- BeZn2CdTe4 (space group P-42m): DFT-HSE06 computed band gap 2.28 eV
- Ca3 S2 Se1 (space group Immm): PET-OMAD-S (machine-learned potential) (remark: without LO-TO splitting) highest zone-center phonon 241 cm-1
- TaZrS3Te (space group P3m1): r2SCAN+D3(BJ) lowest optical phonon at the zone centre (negative if imaginary) 24.85 cm⁻¹
- RhPdZnAl intermetallic (space group P4mm): DFT-HSE06 density of states within about 0.2 eV of the Fermi level 0.213 states/eV per atom, mean Fermi velocity 8.077 10⁵ m/s
- wolframite-type MgMoO4 (space group P2/c), -2.4% biaxial strain in the (001) plane: DFT-r2SCAN lattice constant a 4.577 Å, lattice constant b 5.563 Å, lattice constant c 4.969 Å, density 4.836 g/cm³, mean distance to the nearest neighbour 1.848 Å, shortest distance from O to its first shell of neighbours 1.770 Å
- InAl5Sb6 (space group P3m1), on the lattice of InGa5Sb6: DFT-r2SCAN lowest optical phonon at the zone centre (negative if imaginary) 28.75 cm⁻¹
- Pb2 S2 Se4 Te1 (space group C2): r2SCAN+rVV10 formation energy -0.15 eV/atom
- As3 In4 N1 (space group P3m1): DFT-HSE06 volume 25.0 Å³/atom
- V<sub>2</sub>O (vanadium oxide) (space group P-3m1), on the lattice of Ti2O: DFT-HSE06 (remark: without LO-TO splitting) highest zone-center phonon 422 cm-1
- Cu1 O1 S1 Y1 (space group R-3m): DFT-PBEsol (remark: doubtful) electron effective mass 0.95 m_e
- ZrAu2Zn (space group P4/mmm): DFT-HSE06 (remark: doubtful: it includes the strain energy of another functional's geometry) formation energy -0.42 eV/atom
- In<sub>2</sub>GaAlSb<sub>4</sub> (indium gallium aluminum antimonide) (space group I-4): r2SCAN+SOC hole mass (harmonic mean over directions) 0.057 m_e
- cubic monocalcium silicate perovskite (space group Pm-3m): MACE-MPA-0 (machine-learned potential) volume 9.4 Å³/atom [experiment: CaSiO3 (P-1): volume 12.18 Å³/atom (diffraction)]
- KLuO2 (space group P63/mmc): DFT-PBEsol elastic constant C33 167.5 GPa, elastic constant C44 35.55 GPa, Poisson's ratio (Hill average) 0.248, longitudinal speed of sound in a polycrystal 4.981 km/s, transverse speed of sound in a polycrystal 2.884 km/s, elastic Debye temperature 386.1 K
- ordered Ga<sub>0.5</sub>Al<sub>0.5</sub>Sb (space group Pmn2<sub>1</sub>): DFT-PBEsol bulk modulus 53 GPa
- C2 Hf4 S1 Zn1 (space group P-6m2), on the lattice of Hf4ZnN2S: DFT-PBEsol computed band gap 0.00 eV
- fergusonite lanthanum orthoniobate (space group C2/c), -1% biaxial strain in the (010) plane: DFT-PBEsol volume 13.4 Å³/atom [experiment: unstrained LaNbO4 (C2/c): volume 13.95 Å³/atom (diffraction)]
- Ge1 Li2 Pb1 S4 (space group I-42m), -2.4% uniaxial strain along [001]: DFT-HSE06 computed smallest direct gap 3.149 eV
- Cs1 K1 Mg4 P4 Rb2 (space group I4mm): PET-OMat-S (machine-learned potential) bulk modulus 22 GPa
- CrMoNi<sub>10</sub> intermetallic (space group I4/mmm): DFT-PBEsol volume 10.8 Å³/atom
- Nb<sub>4</sub>N<sub>5</sub> (niobium nitride) (space group I4/m), -0.75% uniaxial strain along [100]: v2-sregTM density of states within about 0.2 eV of the Fermi level 0.210 states/eV per atom
- Sc<sub>2</sub>AuIn intermetallic (space group P4/mmm): DFT (LDA) bulk modulus 102 GPa
- Al3 As1 P2 (space group I-4m2): DFT (LDA) volume 20.7 Å³/atom
- ordered AlAs<sub>0.4</sub>Sb<sub>0.6</sub> (space group R-3m): DFT-r2SCAN (remark: without LO-TO splitting) highest zone-center phonon 292 cm-1